First-principles data

| Compound | Symmetry | Case | measured | Functional | Result |
|---|---|---|---|---|---|
| HfPdNi2Ge2 | P4mm | +3% biaxial strain in the (001) plane | - | DFT-r2SCAN | lattice constant a 3.874 Å; c lattice constant 5.991 Å; volumetric mass density 10.11 g/cc; average distance from each atom to its closest neighbor 2.451 Å; shortest center-to-vertex distance in the Pd coordination polyhedron 2.502 Å; d_max from Pd to its first coordination shell 3.367 Å |
| MoRu3 | Pmm2, no. 25 | - | - | DFT-r2SCAN | lattice constant a 2.746 Å; unit-cell parameter b 4.331 Å; c lattice constant 4.706 Å; volumetric mass density 11.84 g/cc; average distance from each atom to its closest neighbor 2.672 Å |
| zinc-blende BP | F-43m | - | a = 4.538 Å (zinc blende, single crystal, 100 K, single-crystal XRD), density = 2.97 g/cm³ (cubic) | DFT-r2SCAN | lattice constant a 4.532 Å; volumetric mass density 2.982 g/cc; average distance from each atom to its closest neighbor 1.962 Å; shortest center-to-vertex distance in the B coordination polyhedron 1.962 Å; d_max from B to its first coordination shell 1.962 Å |
| Pb4MgS5 | R-3m, no. 166 | - | - | DFT-HSE06 | lattice constant a 4.101 Å; c lattice constant 50.93 Å; volumetric mass density 6.807 g/cc; average distance from each atom to its closest neighbor 2.888 Å; shortest center-to-vertex distance in the Mg coordination polyhedron 2.729 Å; d_max from Mg to its first coordination shell 2.729 Å |
| Ba2Rh2Zn | R-3m, no. 166 | under biaxial strain of -0.8% in the (0001) plane | - | DFT-r2SCAN | lattice constant a 4.476 Å; c lattice constant 28.27 Å; volumetric mass density 5.544 g/cc; average distance from each atom to its closest neighbor 2.655 Å; shortest center-to-vertex distance in the Rh coordination polyhedron 2.591 Å; d_max from Rh to its first coordination shell 2.752 Å |
| ordered Hg0.5Zn0.5Se0.5S0.5 | Cc, no. 9 | -1.2% [010] uniaxial strain | - | DFT-HSE06 | lattice constant a 8.230 Å; unit-cell parameter b 8.131 Å; c lattice constant 7.076 Å; volumetric mass density 6.460 g/cc; average distance from each atom to its closest neighbor 2.434 Å; shortest center-to-vertex distance in the Hg coordination polyhedron 2.562 Å |
| RbScO2 | P63/mmc, no. 194 | -2% [1-100] uniaxial strain | unstrained RbScO2 (β, P63/mmc): a = 3.25, c = 12.79 Å (X-ray diffraction) | DFT-r2SCAN | lattice constant a 3.206 Å; c lattice constant 12.82 Å; volumetric mass density 4.666 g/cc; average distance from each atom to its closest neighbor 2.305 Å; shortest center-to-vertex distance in the O coordination polyhedron 2.134 Å; d_max from O to its first coordination shell 2.164 Å |
| GaTaO4 | Cmmm | +1% uniaxial strain along [010] | - | DFT-HSE06 | lattice constant a 6.471 Å; unit-cell parameter b 6.761 Å; c lattice constant 3.015 Å; volumetric mass density 7.923 g/cc; average distance from each atom to its closest neighbor 1.974 Å; shortest center-to-vertex distance in the O coordination polyhedron 1.967 Å |
| Pd2InAl | P4/mmm | - | - | DFT-r2SCAN | lattice constant a 3.068 Å; c lattice constant 6.730 Å; volumetric mass density 9.297 g/cc; average distance from each atom to its closest neighbor 2.683 Å |
| Fr2LuAgBr6 | Fm-3m | - | - | DFT-r2SCAN | lattice constant a 11.22 Å; volumetric mass density 5.682 g/cc; average distance from each atom to its closest neighbor 2.999 Å; shortest center-to-vertex distance in the Ag coordination polyhedron 2.869 Å; d_max from Ag to its first coordination shell 2.869 Å |
| BaSrMgAs2 | Cmc21 | at 1 GPa | - | DFT-r2SCAN | lattice constant a 4.519 Å; unit-cell parameter b 17.46 Å; c lattice constant 7.565 Å; volumetric mass density 4.441 g/cc; average distance from each atom to its closest neighbor 2.883 Å; shortest center-to-vertex distance in the Sr coordination polyhedron 3.048 Å |
| Na4ZnAs2 | R-3m, no. 166 | under biaxial strain of -0.8% in the (0001) plane | - | DFT-HSE06 | lattice constant a 5.067 Å; c lattice constant 25.36 Å; volumetric mass density 2.713 g/cc; average distance from each atom to its closest neighbor 2.693 Å; shortest center-to-vertex distance in the As coordination polyhedron 2.301 Å; d_max from As to its first coordination shell 2.301 Å |